Calculated properties

- NbMoCN in P3m1, P3m1 chemical order, 25% hetero-pairs: SevenNet-l3i5 (machine-learned potential) average volume per atom 11 Å3/atom
- ZrWTe₈ in P422, under biaxial strain of +2% in the (110) plane: r²SCAN+rVV10 computed band gap 0.0 eV
- LaMn3Si2 in P6/mmm: SevenNet-l3i5 (machine-learned potential) C44 64.20 GPa, Hill-averaged Poisson ratio 0.324, longitudinal wave velocity of the polycrystalline aggregate 5.017 km/s, shear sound speed (polycrystalline) 2.559 km/s, Debye temperature derived from elastic moduli 337.2 K
- CuH₄CoO₄ in P1̄: HSE maximum atom-resolved spin moment 2.635 Bohr magnetons
- fluorite-type silicon dioxide in Fm3̄m: GGA-PBE theoretical density 4.142 g/cm³, mean NN distance 1.985 Å, lattice constant a 4.584 Å, shortest interatomic distance involving Si 1.985 Å; vs expt.: SiO2 (phase not stated): density = 2.65 g/cm³ (crystalline)
- Ca3Li3SbPAs in P-6: MACE-MPA-0 (machine-learned potential) average volume per atom 22 Å3/atom
- KInHf₂Se₆ in Amm2: GGA-PBEsol average volume per atom 28 Å3/atom
- CdZnSn₂Sb₄ in I4̄, uniaxially strained by -1% along [100]: GGA-PBE average volume per atom 34 Å3/atom
- AlTiGeN in P6̄m2, at a pressure of 3 GPa: rev-vdW-DF2 lattice constant a 3.049 Å, c 15.37 Å, theoretical density 4.332 g/cm³, mean NN distance 2.348 Å, shortest Ti–neighbor distance in the first coordination shell 1.911 Å, maximum distance from Ti to its first-shell neighbors 1.911 Å
- Zn3CTe in Pmmm, on the lattice of Zn3CSe: LDA mean density of states in a window of roughly ±0.2 eV centred on EF 0.181 states/eV per atom
- Ta5NbC6 in Cmmm: MACE-MPA-0 (machine-learned potential) average volume per atom 11 Å3/atom
- hcp strontium in P6₃/mmc: PET-OMAD-S (machine-learned potential) bulk elastic modulus 12 GPa; vs expt.: Sr (Fm-3m): bulk modulus = 12 GPa
- WMo2Al in Ama2, +1.2% uniaxial strain along [001]: EAM (force field) average volume per atom 17 Å3/atom
- 2H-SiC in P63mc, -2% biaxial strain in the (0001) plane: HSE06@PBE computed direct band gap 5.359 eV; vs expt.: unstrained SiC (3C, F-43m): smallest direct gap = 6.0 eV (298 K)
- LuSc₂Mn₃O₉ in P6₃cm: r²SCAN maximum atom-resolved spin moment 3.660 Bohr magnetons
- wurtzite cadmium telluride: PBE+D3 Voigt–Reuss–Hill shear modulus 9.32 GPa, E_Hill 25.87 GPa, C11 51.88 GPa, C12 36.13 GPa, C13 27.01 GPa; vs expt.: CdTe (F-43m): shear modulus = 14.2 GPa; CdTe (zincblende, F-43m): Young's modulus = 37 GPa
- TiReSe₄ in P6̄m2: r²SCAN+rVV10 computed band gap 0.0 eV
- VAsBr, two-dimensional crystal: MS2 (remark: doubtful) IP 4.2 eV
- Mn₂PCl in R3̄m: GGA-PBE lattice constant a 3.704 Å, c 18.03 Å, theoretical density 4.099 g/cm³, mean NN distance 2.513 Å, shortest P–neighbor distance in the first coordination shell 2.388 Å, maximum distance from P to its first-shell neighbors 2.388 Å
- LiMg₂Sn in Cm: LDA mean density of states in a window of roughly ±0.2 eV centred on EF 0.330 states/eV per atom, average electron speed at the Fermi level 8.968 10⁵ m/s
- hexagonal chromium disilicide, under biaxial strain of -1.5% in the (0001) plane: GGA-PBE computed direct band gap 0.594 eV; vs expt.: unstrained CrSi2 (P6222): smallest direct gap = 0.67 eV (optical absorption)
- In₄AlP₂Sb₃ in Imm2, +1% equibiaxial strain in (001), other strain components zero: SCAN computed band gap 0.0 eV
- cerium hexaboride in Pm3̄m, uniaxially strained by +0.5% along [111]: PBEsol+D3(BJ) average volume per atom 10 Å3/atom; vs expt.: unstrained CeB6 (Pm-3m): volume = 10.14 Å³/atom (298 K, diffraction)
- W₃MoO₁₂ in P4mm, under biaxial strain of +1.6% in the (001) plane: GGA-PBE computed band gap 0.2 eV
- BiSb3S6, sheet: HSE06@PBE electron affinity (EA) 4.9 eV
- MoSi₃C₄ in Cm: GFN1-xTB (tight binding) (remark: doubtful: the average over energy may be far from the value at the Fermi level itself, and can even change the other way) mean density of states in a window of roughly ±0.4 eV centred on EF 0.207 states/eV per atom
- Ge₅Si₉ in R3m: revTPSS average electron effective mass 0.26 m₀
- TiOsAs in P31m: GGA-PBEsol computed band gap 0.0 eV
- TaW₃O₈ in Pmmm, under biaxial strain of -0.75% in the (100) plane: revTPSS mean density of states in a window of roughly ±0.4 eV centred on EF 0.396 states/eV per atom
- InSi2TaO8 in I-4m2: MACE-MPA-0 (machine-learned potential) bulk elastic modulus 213 GPa
- Mg₃HgS₂Se₂ in Pmm2: PET-OMat-S (machine-learned potential) (remark: without LO-TO splitting) maximum zone-center phonon frequency (no LO-TO splitting) 329 cm^-1
- ScPb2BiS6 in Fm-3m: PET-OMAD-S (machine-learned potential) formation energy from the elements -0.3 eV atom⁻¹